Li2Pd3B (P4332): calculated and measured properties

Volume
- calculated, PBE0: 12.95 Å³/atom
- calculated, PBEsol: 12.7 Å³/atom
- calculated, r2SCAN+D3: 12.68 Å³/atom
- calculated, HSE06: 12.93 Å³/atom
- calculated, r2SCAN0: 12.79 Å³/atom
- calculated, rVV10: 13.44 Å³/atom
- calculated, AM05: 12.69 Å³/atom
- calculated, r2SCAN+rVV10: 12.81 Å³/atom
- calculated, vdW-DF3-opt2: 12.94 Å³/atom
- calculated, PBE+D3: 12.63 Å³/atom
- calculated, r²SCAN: 12.95 Å³/atom
- calculated, HSE06+D3: 12.26 Å³/atom
- calculated, LDA: 12.31 Å³/atom
- calculated, SCAN: 12.75 Å³/atom
- measured: 12.83 Å³/atom (diffraction)

Band gap
- calculated, r²SCAN: 0.00 eV
- measured: 0 eV (a metal, no gap)

Lattice constant a
- calculated, HSE06: 6.771 Å
- calculated, r²SCAN: 6.772 Å
- calculated, r2SCAN+rVV10: 6.749 Å
- calculated, B3LYP: 6.863 Å
- calculated, revPBE: 6.865 Å
- calculated, PBEsol: 6.73 Å
- calculated, optB88-vdW: 6.814 Å
- calculated, PBE: 6.818 Å
- calculated, BEEF-vdW: 6.867 Å
- calculated, HSE06+D3: 6.651 Å
- calculated, RPBE: 6.879 Å
- calculated, LDA: 6.661 Å
- calculated, PBE0: 6.774 Å
- calculated, vdW-DF2: 6.989 Å
- measured: 6.753 Å (filled β-Mn type)
- measured: 6.7 Å (polycrystal, electron diffraction)

Debye temperature
- calculated, r²SCAN: 294 K
- calculated, vdW-DF3-opt2: 293 K
- calculated, BEEF-vdW: 275 K
- calculated, optB86b-vdW: 294 K
- calculated, RPBE: 282 K
- calculated, PBEsol: 308 K
- calculated, BLYP: 251 K
- calculated, PBE: 290 K
- calculated, vdW-DF2: 226 K
- calculated, B3LYP: 265 K
- calculated, optB88-vdW: 280 K
- calculated, revPBE: 285 K
- calculated, rev-vdW-DF2: 292 K
- calculated, AM05: 311 K
- measured: 221 K (cubic P4_332, calorimetric)
- measured: 230 K (polycrystal, calorimetric, normal-state specific heat below 3 K)
- measured: 228 K (from the heat capacity)